Within PBEsol, O1 S1 V1 (Cmmm, no. 65) is found to have a crystallographic density Dx of 4.279 g/cm^3, a ⟨dNN⟩ of 2.047 Å, a unit-cell parameter a of 6.428 Å, a lattice constant b of 8.300 Å, a c-axis length of 2.880 Å and a mean distance d_avg of the 3 nearest atoms from the S site of 2.316 Å.
Within PBEsol, 4H-Cu is found to have a crystallographic density Dx of 9.298 g/cm^3, a ⟨dNN⟩ of 2.514 Å, a unit-cell parameter a of 2.514 Å, a c-axis length of 8.293 Å and a mean distance d_avg of the 12 nearest atoms from the Cu site of 2.522 Å. In experiments on Cu (fcc, Fm-3m), the density is 8.9 g/cm³ (298 K).
Within PBEsol, rocksalt SnS is found to have a crystallographic density Dx of 5.281 g/cm^3, a ⟨dNN⟩ of 2.873 Å, a unit-cell parameter a of 5.745 Å and a mean distance d_avg of the 6 nearest atoms from the Sn site of 2.873 Å. As measured, it has a = 5.8 Å (NaCl type, 298 K). As measured, SnS (orthorhombic, Pnma) has a density of 5.22 g/cm³ (298 K).
Within PBE, C15 ZrV2 is found to have a crystallographic density Dx of 6.439 g/cm^3, a ⟨dNN⟩ of 2.751 Å, a unit-cell parameter a of 7.358 Å and a mean distance d_avg of the 6 nearest atoms from the V site of 2.602 Å. When ZrV2 (Fd-3m) is measured, the density is 6.4 g/cm³ and a = 7.416 Å (MgCu2 type).
cuprite-type Ag2O (-0.8% uniaxial strain along [110]) was studied in PBE, where its crystallographic density Dx equals 6.916 g/cm^3, its ⟨dNN⟩ equals 2.083 Å, its shortest O–neighbor distance in the first coordination shell equals 2.082 Å, its d_max from O to its first coordination shell equals 2.084 Å and its average transverse strain equals 0.391 %. Experiment gives unstrained Ag2O (Pn-3m) a density of 7.14 g/cm³ (298 K).
In3Al2BN6 (P31m) was studied in PBEsol, where its crystallographic density Dx equals 5.707 g/cm^3, its ⟨dNN⟩ equals 1.817 Å, its unit-cell parameter a equals 5.570 Å, its c-axis length equals 5.343 Å and its mean distance d_avg of the 4 nearest atoms from the B site equals 1.675 Å.
As1 Nb2 O10 Ta1 (P4mm, no. 99) was studied in PBEsol, where its crystallographic density Dx equals 4.080 g/cm^3, its ⟨dNN⟩ equals 1.839 Å, its unit-cell parameter a equals 5.143 Å, its c-axis length equals 9.258 Å and its mean distance d_avg of the 5 nearest atoms from the As site equals 1.775 Å.
Within r2SCAN, Hf1 Pt3 Si4 (Pm, no. 6) is found to have a crystallographic density Dx of 11.33 g/cm^3, a ⟨dNN⟩ of 2.469 Å, a unit-cell parameter a of 5.666 Å, a lattice constant b of 3.633 Å, a c-axis length of 6.236 Å and a conventional unit cell angle β of 90.59 °.
ordered Hf0.5Ti0.5GeO4 (C222, no. 21) was studied in PBEsol, where its crystallographic density Dx equals 5.931 g/cm^3, its ⟨dNN⟩ equals 1.917 Å, its unit-cell parameter a equals 5.308 Å, its lattice constant b equals 9.921 Å, its c-axis length equals 5.313 Å and its mean distance d_avg of the 6 nearest atoms from the Ge site equals 1.912 Å.
Al1 La2 Mn1 O6 (P4/mmm, no. 123) was studied in PBEsol, where its crystallographic density Dx equals 6.848 g/cm^3, its ⟨dNN⟩ equals 2.050 Å, its unit-cell parameter a equals 3.819 Å, its c-axis length equals 7.578 Å and its mean distance d_avg of the 6 nearest atoms from the Mn site equals 1.916 Å.
Within PBEsol, MgHg2ZnTe4 (Pmm2) is found to have a crystallographic density Dx of 6.378 g/cm^3, a ⟨dNN⟩ of 2.716 Å, a unit-cell parameter a of 4.519 Å, a lattice constant b of 9.082 Å, a c-axis length of 6.352 Å and a mean distance d_avg of the 4 nearest atoms from the Mg site of 2.784 Å.
Within PBE, Ge5 Sn1 (P-62m, no. 189) is found to have a crystallographic density Dx of 5.176 g/cm^3, a ⟨dNN⟩ of 2.528 Å, a unit-cell parameter a of 7.217 Å, a c-axis length of 6.853 Å and a mean distance d_avg of the 4 nearest atoms from the Sn site of 2.713 Å.
LiNi6In3Sb3 (P-6m2) was studied in PBEsol, where its crystallographic density Dx equals 8.596 g/cm^3, its ⟨dNN⟩ equals 2.614 Å, its unit-cell parameter a equals 5.344 Å, its c-axis length equals 8.348 Å and its mean distance d_avg of the 10 nearest atoms from the Ni site equals 2.655 Å.
C5 N1 Zr6 (C2/m, no. 12) was studied in LDA, where its crystallographic density Dx equals 6.959 g/cm^3, its ⟨dNN⟩ equals 2.310 Å, its unit-cell parameter a equals 5.663 Å, its lattice constant b equals 9.809 Å, its c-axis length equals 5.662 Å and its conventional unit cell angle β equals 109.5 °.
Within r2SCAN, Ag1 Au2 Ge1 (Amm2, no. 38) is found to have a crystallographic density Dx of 13.48 g/cm^3, a ⟨dNN⟩ of 2.851 Å, a unit-cell parameter a of 4.738 Å, a lattice constant b of 5.769 Å, a c-axis length of 10.36 Å and a mean distance d_avg of the 12 nearest atoms from the Ge site of 2.926 Å.
Within PBE, Al1 In2 P3 (P-3m1, no. 164) (P-3m1 order with 17% unlike pairs) is found to have a crystallographic density Dx of 4.946 g/cm^3, a ⟨dNN⟩ of 2.665 Å, a unit-cell parameter a of 3.816 Å and a c-axis length of 18.61 Å.
Cd3 Cu1 O6 Zn2 (P3m1, no. 156) was studied in PBE, where its crystallographic density Dx equals 5.982 g/cm^3, its ⟨dNN⟩ equals 2.061 Å, its unit-cell parameter a equals 3.446 Å, its c-axis length equals 33.88 Å and its mean distance d_avg of the 4 nearest atoms from the Cu site equals 2.024 Å.
Within PBEsol, rocksalt CrN (remark: not the ground state) is found to have a crystallographic density Dx of 6.583 g/cm^3 and a unit-cell parameter a of 4.053 Å. As measured, CrN (Fm-3m) has a density of 6.14 g/cm³ (cubic, theoretical density) and a = 4.14 Å (X-ray diffraction).
Within LDA, tetragonal ZrO2 is found to have a crystallographic density Dx of 6.304 g/cm^3, a ⟨dNN⟩ of 2.075 Å, a unit-cell parameter a of 3.563 Å, a c-axis length of 5.114 Å and a mean distance d_avg of the 8 nearest atoms from the Zr site of 2.200 Å. Measurements on ZrO2 (P42/nmc) find a density of 6.1 g/cm³ (tetragonal, theoretical density) and a = 3.592, c = 5.179 Å (diffraction).
Within PBEsol, NbN (Fm-3m) is found to have a crystallographic density Dx of 8.504 g/cm^3, a unit-cell parameter a of 4.371 Å and a mean distance d_avg of the 6 nearest atoms from the Nb site of 2.185 Å. In the lab, NbN (Fm-3m) shows a density of 8.4 g/cm³ (NaCl type) and a = 4.42 Å (rock salt).
Within PBEsol, Na2CuCl3 (P-3m1) is found to have a crystallographic density Dx of 3.070 g/cm^3, a ⟨dNN⟩ of 2.657 Å, a unit-cell parameter a of 3.814 Å, a c-axis length of 9.270 Å and a mean distance d_avg of the 6 nearest atoms from the Na site of 2.764 Å.
PbSi4C5 (I-4m2) was studied in PBEsol, where its crystallographic density Dx equals 5.421 g/cm^3, its ⟨dNN⟩ equals 1.932 Å, its unit-cell parameter a equals 3.191 Å, its c-axis length equals 22.85 Å and its mean distance d_avg of the 4 nearest atoms from the Pb site equals 2.205 Å.
Within rev-vdW-DF2, Ag1 Al2 Cu1 (P4mm, no. 99) is found to have a crystallographic density Dx of 6.118 g/cm^3, a ⟨dNN⟩ of 2.682 Å, a unit-cell parameter a of 2.806 Å, a c-axis length of 7.770 Å and a mean distance d_avg of the 13 nearest atoms from the Al site of 2.878 Å.
Within PBE, Ag1 Sb1 Se2 (P4/mmm, no. 123) is found to have a crystallographic density Dx of 6.699 g/cm^3, a ⟨dNN⟩ of 2.825 Å, a unit-cell parameter a of 4.124 Å, a c-axis length of 5.650 Å and a mean distance d_avg of the 6 nearest atoms from the Sb site of 2.886 Å. In the lab, Ag1 Sb1 Se2 (cubic, Fm-3m) shows a density of 6.64 g/cm³.
Within PBEsol, Cs-I is found to have a crystallographic density Dx of 2.037 g/cm^3, a ⟨dNN⟩ of 5.202 Å, a unit-cell parameter a of 6.007 Å and a mean distance d_avg of the 8 nearest atoms from the Cs site of 5.202 Å. Measurements on it find a density of 1.9 g/cm³ and a = 6.14 Å (bcc, 263 K).
Within PBE, wurtzite AlP (P6_3mc, no. 186) is found to have a crystallographic density Dx of 2.299 g/cm^3, a ⟨dNN⟩ of 2.384 Å, a unit-cell parameter a of 3.890 Å, a c-axis length of 6.386 Å and a minimum Al–neighbor distance d_min of 2.384 Å. When AlP (cubic, F-43m) is measured, the density is 2.4 g/cm³ (300 K).
RbLiCu2Te2 (P-3m1) was studied in PBE, where its crystallographic density Dx equals 5.268 g/cm^3, its ⟨dNN⟩ equals 2.845 Å, its unit-cell parameter a equals 4.439 Å, its c-axis length equals 8.768 Å and its mean distance d_avg of the 6 nearest atoms from the Rb site equals 3.658 Å.
Within PBEsol, Al8 Co1 Cu3 (C2, no. 5) is found to have a crystallographic density Dx of 4.547 g/cm^3, a ⟨dNN⟩ of 2.446 Å, a unit-cell parameter a of 7.586 Å, a lattice constant b of 5.947 Å, a c-axis length of 7.744 Å and a conventional unit cell angle β of 103.3 °.
Within PBEsol, Mn1 W1 (Pm-3m, no. 221) (remark: not the ground state) is found to have a crystallographic density Dx of 15.12 g/cm^3, a ⟨dNN⟩ of 2.573 Å, a unit-cell parameter a of 2.971 Å and a minimum W–neighbor distance d_min of 2.573 Å.
Au2AlGaSSe3 (P3m1) was studied in PBE+D3(BJ), where its crystallographic density Dx equals 6.902 g/cm^3, its ⟨dNN⟩ equals 2.542 Å, its unit-cell parameter a equals 4.379 Å, its c-axis length equals 11.01 Å and its mean distance d_avg of the 4 nearest atoms from the Au site equals 2.547 Å.
PtCd2 (Fm-3m) was studied in PBE (remark: doubtful), where its crystallographic density Dx equals 10.33 g/cm^3.
LiNbO2 (P-6m2) was studied in PBE, where its crystallographic density Dx equals 5.303 g/cm^3, its ⟨dNN⟩ equals 2.073 Å, its unit-cell parameter a equals 2.898 Å and its c-axis length equals 22.71 Å.